Calculated properties

Crystal  Space group  System  expt.  Theory  Remark  Result
YAlSe3  P63/mmc  -  -  DFT-PBE  doubtful: it includes the strain energy of another functional's geometry  formation energy -1.2 eV per atom
Nb₂CN  Imma  +1% uniaxial strain along [100]  -  DFT-PBE  -  longest distance from C to its first shell of neighbours 2.238 Å; mean transverse strain -0.273 %
Zr₃Mo₂N₅  R3̄m  -  -  PET-OMat-S (machine-learned potential)  -  bulk modulus 256 GPa
ordered Sn₀.₂₅Si₀.₇₅O₂  C2/m  -  -  DFT-PBEsol  -  calculated smallest direct gap 3.317 eV
tin  Ia3̄  -  Sn (I41/amd): volume = 27.05 Å³/atom (diffraction)  PET-OMAD-S (machine-learned potential)  -  volume 31 Å³ per atom
KYS₂  R3̄m  +3% biaxial strain in the (0001) plane  -  DFT-PBE  -  lowest optical phonon at the zone centre (negative if imaginary) 94.72 cm⁻¹; mean electronic relative permittivity 4.712; long-wavelength refractive index (mean over directions) 2.171; birefringence (extraordinary less ordinary index) -0.302
ordered Zr₀.₅Ti₀.₅N  R3̄m  -  -  DFT-PBEsol  -  density of states within about 0.2 eV of the Fermi level 0.402 states/eV per atom; mean Fermi velocity 6.745 10⁵ m/s
GeSi₂  P3m1  -  -  Tersoff (force field)  -  volume 21 Å³ per atom
CoRu₂Ni  Cm  -  -  optB88-vdW  -  volume 12 Å³ per atom
Sc₂GaN₃  Immm  on the lattice of Sc2InN3  -  MACE-MPA-0 (machine-learned potential)  -  shear modulus (Hill average) 65.52 GPa; Young's modulus (Hill average) 165.7 GPa
Ni₃Al₄  C2/m  -  -  DFT (LDA)  -  density of states within about 0.2 eV of the Fermi level 0.502 states/eV per atom
In₂Sb₂S₃Te₃  Cm  on the lattice of Bi2Sb2S3Te3  -  DFT-PBE  doubtful: the gap is so narrow that the bands may be crossed or inverted  calculated band gap 0.0 eV
InAlO3  R3c  +0.5% biaxial strain in the (10-10) plane  -  DFT (LDA)  -  hole mass (harmonic mean over directions) 2.472 m_e; energy relative to the unstrained cell 0.549 meV/atom; mean in-plane stress, positive in tension 1.724 GPa
Fe₂Co₂PtNi  P4mm  +3.6% biaxial strain in the (001) plane  -  EAM (force field)  -  energy relative to the unstrained cell 14.85 meV/atom; mean in-plane stress, positive in tension 5.743 GPa
bismuth  Im3̄m  -  Bi (arsenic structure, R-3m): density = 9.75 g/cm³  DFT-PBE  -  density 10.94 g/cm³; mean distance to the nearest neighbour 3.454 Å; lattice constant a 3.988 Å; shortest distance from Bi to another atom 3.454 Å
CaCH₂O₃Cl  C2/m  -  volume = 11.88 Å³/atom (diffraction)  DFT (r2SCAN)  -  volume 12 Å³ per atom
NbMoTe₄  Cm  -  -  r2SCAN+rVV10  -  mean distance from the Te site to its 3 nearest neighbours 2.759 Å
ordered Hg₀.₅Zn₀.₅Te  P3m1  -  -  B3PW91  -  calculated band gap 1.0 eV
PtNiAu₂  P2/m  -  -  DFT-PBE  doubtful  volume 16 Å³ per atom
GeCo  Pm3̄m  -  GeCo (Ni3Sn4 type, C2/m): density = 8.24 g/cm³ (pycnometric)  DFT-PBE  -  density 8.689 g/cm³; mean distance to the nearest neighbour 2.537 Å; lattice constant a 2.930 Å; mean distance from the Ge site to its 8 nearest neighbours 2.537 Å
GdAlB₄  Cmmm  -  -  PBE+U  -  formation energy -0.4 eV per atom
Bi2Al4O9  Pbam  +1% biaxial strain in the (001) plane  unstrained Bi2Al4O9 (Pbam): volume = 11.91 Å³/atom (300 K, diffraction)  DFT-PBEsol  -  volume 12 Å³ per atom
ordered In₀.₇₅Al₀.₂₅As  Pm  -  -  LAK  -  calculated band gap 0.7 eV
Cs₂PbSnI₆  P4/mmm  -  -  DFT-PBEsol  doubtful: it includes the strain energy of another functional's geometry  formation energy -1.1 eV per atom